DFT results

Task: estimate the r2SCAN meta-GGA result for K2Al2Sb2O7 in P-3m1.
Answer: E_f -2.34 eV per atom

Task: estimate the r2SCAN meta-GGA result for Ag7Cr2F9 in P3.
Answer: theoretical density 6.45 g/cc, E_compound − E_competing phases 67 meV/atom, cohesive energy (E_coh) 3.68 eV per atom and DOS at E_F 0.05 per eV per atom

Q: What does r2SCAN+U give for MnFeCrTcO6 in R3?
A: The theoretical density is 5.60 g/cc and the E_compound − E_competing phases is 59 meV/atom.

Task: estimate the HSE06 hybrid DFT result for Cs2Se in Fm-3m.
Answer: E_f -1.17 eV per atom

Q: What does r2SCAN meta-GGA give for NaCo2O4H in P-3m1?
A: The magnetic moment is 0.00 μB per atom.

Task: estimate the r2SCAN+D4 result for C5H4OS2 in P2_1.
Answer: cell volume per atom 12.6 Å3/atom

Task: estimate the HSE06 hybrid DFT result for Sr2BN2I in R-3m.
Answer: theoretical E_g 3.60 eV

Q: What does DFT (PBEsol) give for Zr6OsPd2 in P-62m?
A: The E_f is -0.36 eV per atom.

Task: estimate the r2SCAN meta-GGA result for KCuCo2Se3 in Fmmm.
Answer: theoretical density 4.77 g/cc, E_compound − E_competing phases 38 meV/atom and cohesive energy (E_coh) 3.63 eV per atom

Q: What does r2SCAN+U give for LaTiO3 in R-3c?
A: The cell volume per atom is 12.5 Å3/atom.
Experimentally, LaTiO3 (Pm-3m) has a volume of 12.05 Å³/atom (diffraction).

Task: estimate the r2SCAN meta-GGA result for CsFeNbSe4 in I-4.
Answer: largest atomic magnetic moment 3.30 μ_B, magnetization 0.00 T and magnetic energy difference ΔE = E_other − E_FM (lowest-energy other order) -6.7 meV per magnetic atom

Q: What does r2SCAN meta-GGA give for Li3La3Tl2In in P-6?
A: The theoretical density is 6.40 g/cc, the E_compound − E_competing phases is 19 meV/atom, the cohesive energy (E_coh) is 2.98 eV per atom and the DOS at E_F is 0.96 per eV per atom.